[DFT (LDA)] trigonal In3Ga3Al2P8 in P3m1: hole mass (harmonic mean over directions) = 0.258 m_e
[rSCAN] Al4P3As in Amm2, -1.2% uniaxial strain along [010]: volume = 21 Å³ per atom
[DFT (PBE)] hexagonal LiScO2 in P-6m2 (remark: doubtful): mean electron mass = 0.89 electron masses
[DFT (PBEsol)] cubic SrCaMn2O6 in Fm-3m (remark: not the ground state): energy of formation = -2.3 eV per atom
[DFT (PBEsol)] rhombohedral Li2GeWSe6 in R3, on the lattice of Li2GeWS6: mean distance to the nearest neighbour = 2.425 Å, mean distance from the Se site to its 4 nearest neighbours = 2.522 Å
[DFT (PBE)] rhombohedral Sn5Si9 in R3m, +2.4% uniaxial strain along [11-20]: density of states within about 0.4 eV of the Fermi level = 0.070 states/eV per atom, energy relative to the unstrained cell = 4.391 meV/atom, uniaxial stress, positive in tension = 2.272 GPa
[DFT (r2SCAN)] tetragonal ZrSiO4 in I-4m2: computed band gap = 3.9 eV [measured: ZrSiO4 (amorphous): band gap 6.0 eV]
[SCAN] SnGeN2 in Ima2, +1% biaxial strain in the (001) plane: computed band gap = 1.0 eV
[SCAN] hexagonal ZnCo6P4 in P-6m2, on the lattice of MgCo6P4: computed band gap = 0.0 eV
[DFT (LDA)] cubic Sn3As4 in P-43m: hole mass (harmonic mean over directions) = 0.372 m_e, shear modulus (Hill average) = 24.54 GPa, Young's modulus (Hill average) = 62.56 GPa, elastic constant C11 = 68.36 GPa, elastic constant C12 = 35.27 GPa
[DFT (r2SCAN)] spinel Mg2GeO4: energy of formation = -2.6 eV per atom
[r2SCAN+D3(BJ)] orthorhombic Sr4In2PN in Amm2: volume = 29 Å³ per atom
[DFT (PBE)] trigonal CdBe3S2Se2 in P3m1, at 8 GPa: elastic constant C33 = 223.2 GPa, elastic constant C44 = 26.57 GPa
[PBE+D3(BJ)] rhombohedral Sb2Te3 in R-3m: lattice constant a = 4.264 Å, lattice constant c = 29.74 Å, density = 6.662 g/cm³, mean distance to the nearest neighbour = 3.029 Å [measured: a = 4.269, c = 30.479 Å (powder, 300 K, XRD Rietveld refinement), density 6.5 g/cm³ (300 K)]
[DFT (r2SCAN)] tetragonal Pd8PI in P-4, +2% uniaxial strain along [110]: density of states within about 0.2 eV of the Fermi level = 0.457 states/eV per atom
[WC] tetragonal Sr2HfZrS2O4 in I4/m: computed band gap = 2.5 eV
[PET-MAD-S 1.6 (machine-learned potential)] hexagonal Ti9Nb in P-6m2: lowest optical phonon at the zone centre (negative if imaginary) = -49.13 cm⁻¹
[DFT (PBEsol)] monoclinic KCuH2O2 in Pm: mean distance from the Cu site to its 9 nearest neighbours = 2.252 Å
[vdW-DF-C09] hexagonal InNbC2 in P6_3mc, +2.4% biaxial strain in the (11-20) plane, other dimensions held: computed smallest direct gap = 0.912 eV
[MS2] rhombohedral NiFe in R-3m: net moment = 1.7 μB per atom [measured: Fe0.5Ni0.5 (alloy, Fm-3m): saturation moment per atom 1.56 μB (single crystal, 300 K, disordered, volume magnetization)]
[vdW-DF-C09] cubic TaCo2Sn in Fm-3m (remark: doubtful: the smearing may have much effect on the result): net moment = 0.3 μB per atom
[DFT (PBE)] cubic Ag3Sn in Pm-3m: density of states within about 0.2 eV of the Fermi level = 0.282 states/eV per atom, shear modulus (Hill average) = 20.82 GPa, Young's modulus (Hill average) = 57.39 GPa, elastic constant C11 = 98.44 GPa, elastic constant C12 = 68.52 GPa, elastic constant C44 = 25.98 GPa [measured: Ag3Sn (Pmmn): Young's modulus 75 GPa (nanoindentation)]
[MACE-MPA-0 (machine-learned potential)] orthorhombic KLaHf2O6 in Amm2, started as Amm2: volume = 14 Å³ per atom
[WC] In6As5Sb in Cm: volume = 30 Å³ per atom